First-principles data

Task: estimate the BEEF-vdW result for FeCoAl₂ in Fm3̄m (pressure: 5 GPa).
Answer: V/N 11.4 A^3/atom

Q: What does vdW-DF3-opt2 give for Cu2SiSe3 in Cmc21?
A: The V/N is 20.8 A^3/atom.

Task: estimate the TM result for Zr₂RuIn in P4/mmm.
Answer: V/N 19.6 A^3/atom

Task: estimate the MACE-MPA-0 (machine-learned potential) result for BaPdSiGe₂ in I4mm (+3% (100) biaxial strain).
Answer: V/N 22.4 A^3/atom

Q: What does DFT (PBEsol) give for RbKPtC₂ in P3m1?
A: The V/N is 24.6 A^3/atom.

Task: estimate the MACE-MPA-0 (machine-learned potential) result for LaInN in P4/nmm.
Answer: V/N 30.0 A^3/atom

Task: estimate the DFT (r2SCAN) result for Ni₄Mg₂In₅Sn in P4̄2m.
Answer: V/N 19.3 A^3/atom

Task: estimate the hybrid DFT (HSE06) result for Zn in Fm-3m.
Answer: V/N 15.2 A^3/atom
As measured, Zn (P63/mmc) has a volume of 15.21 Å³/atom (diffraction).

Task: estimate the HISS result for LaAg₂HgSi in I4mm.
Answer: V/N 22.1 A^3/atom

Task: estimate the PET-MAD-S 1.6 (machine-learned potential) result for Zr₂Pt₂GaSb in I4̄2d.
Answer: V/N 20.7 A^3/atom

Task: estimate the rev-vdW-DF2 result for TiRuIrAl in F4̄3m.
Answer: V/N 14.0 A^3/atom

Q: What does DFT (PBEsol) give for In₃Al₃As₂Sb₄ in P3m1?
A: The V/N is 29.7 A^3/atom.

Q: What does PET-OMAD-S (machine-learned potential) give for Ti2Ga in Immm?
A: The V/N is 15.7 A^3/atom.
Experiment gives Ti2Ga (P63/mmc) a volume of 16.15 Å³/atom (diffraction).

Task: estimate the SCAN result for TiRuCN in I-4m2.
Answer: V/N 9.8 A^3/atom

Q: What does MN15 give for β-BeO (+2% uniaxial strain parallel to [110])?
A: The V/N is 7.3 A^3/atom.
In the lab, unstrained BeO (P42/mnm) shows a volume of 6.97 Å³/atom (diffraction).

Q: What does DFT (r2SCAN) give for Cd₂Hg₂ZnSe₅ in R3m (+2.4% (101̄0) biaxial strain)?
A: The V/N is 28.5 A^3/atom.

Task: estimate the DFT (r2SCAN) result for half-Heusler TiIrAs.
Answer: V/N 17.1 A^3/atom

Task: estimate the PET-OMat-S (machine-learned potential) result for BaAu2In in R-3m.
Answer: V/N 28.6 A^3/atom

Q: What does DFT (r2SCAN) give for CoPdSn₄ in P4/mmm?
A: The V/N is 20.9 A^3/atom.

Q: What does hybrid DFT (HSE06) give for TiRh3 in Pm-3m (+1.5% uniaxial strain along [111])?
A: The V/N is 13.9 A^3/atom.
In experiments on unstrained TiRh3 (Pm-3m), the volume is 13.96 Å³/atom (diffraction).

Task: estimate the DFT-LDA result for TlCdPCl₆ in P312.
Answer: V/N 26.6 A^3/atom

Task: estimate the r²SCAN+D4 result for MgTe in R3̄m (-1% uniaxial strain parallel to [112̄0]).
Answer: V/N 33.3 A^3/atom
Experimentally, unstrained MgTe (P63mc) has a volume of 32.42 Å³/atom (diffraction).

Task: estimate the r²SCAN+rVV10 result for NbMo₂ in Fd3̄m.
Answer: V/N 17.0 A^3/atom

Q: What does DFT (r2SCAN) give for InAl₃As₃P in Pm?
A: The V/N is 23.5 A^3/atom.

Q: What does DFT (r2SCAN) give for MgTaPt₂ in P4/mmm?
A: The V/N is 15.8 A^3/atom.

Q: What does DFT (r2SCAN) give for LaYCu2 in Amm2?
A: The V/N is 23.3 A^3/atom.

Q: What does PET-MAD-S 1.6+D3(BJ) (machine-learned potential) give for Rb₂PdF₃I in Amm2?
A: The V/N is 22.8 A^3/atom.

Q: What does PET-MAD-S 1.6 (machine-learned potential) give for K₄SeSO₆ in P3m1?
A: The V/N is 18.3 A^3/atom.

Task: estimate the GFN1-xTB (tight binding) result for ZrTiMo₂S₈ in Cm (remark: doubtful: it relaxed to a cell whose proportions differ from the given one's by over 8%).
Answer: V/N 18.4 A^3/atom

Q: What does r²SCAN+SOC give for Bi₂Se₃ in P2₁/m?
A: The V/N is 32.0 A^3/atom.
Measurements on Bi2Se3 (R-3m) find a volume of 28.38 Å³/atom (diffraction).

Q: What does MS-PBEl give for Mg3RhAg2 in P4/mmm?
A: The V/N is 17.1 A^3/atom.

Task: estimate the PET-MAD-S 1.6 (machine-learned potential) result for AlBP₂ in P3m1 (+2% uniaxial strain parallel to [112̄0]).
Answer: V/N 16.2 A^3/atom